First-principles data

We ran r²SCAN on tetragonal K2TeBr4I2 (#87) (under biaxial strain of -1.5% in the (001) plane) and found that its out-of-plane strain normal to (001) is 1.169 %.

We ran r²SCAN on cubic ScNbRh4 (#216) and found that its formation energy per atom is -0.4 eV atom⁻¹.

As measured, AgGaSSe (alloy, I-42d) has a band gap of 2.33 eV (nanostructure, UV-vis absorption edge extrapolation). We ran rVV10 on monoclinic AgGaSSe (#12) (in the unit cell of InGaSSe) and found that its theoretical energy band gap is 0.0 eV.

When NaAg4I5 (I4/mmm) is calculated with GFN1-xTB (tight binding) (remark: without LO-TO splitting), the highest optical phonon frequency at Γ is 178 cm⁻¹.

When trigonal Ag3AuInSn (#156) is calculated with GGA-PBEsol, the ρλ product along [001] is 12.45 10⁻¹⁶ Ω m².

When hexagonal TiAl5 (#182) is calculated with PBEsol+DMFT, the highest long-lived on-site d-electron moment in the paramagnetic (PM) phase is 0.472 μ_B, the max. instantaneous d moment is 1.715 μ_B and the quasiparticle mass renormalisation is 1.237.

When rhombohedral MgCd2HgO4 (#160) is calculated with r²SCAN, the ρ_calc is 6.936 g cm⁻³, the mean nearest-neighbor separation is 2.105 Å, the unit-cell edge length a is 3.468 Å, the lattice parameter c is 35.43 Å and the average distance from the Hg site to its 4 nearest neighbors is 2.255 Å.

We ran r²SCAN on SrCaFe4Ge4 (Cmmm) and found that its lowest zone-centre optic mode frequency (negative when imaginary) is 54.89 cm⁻¹.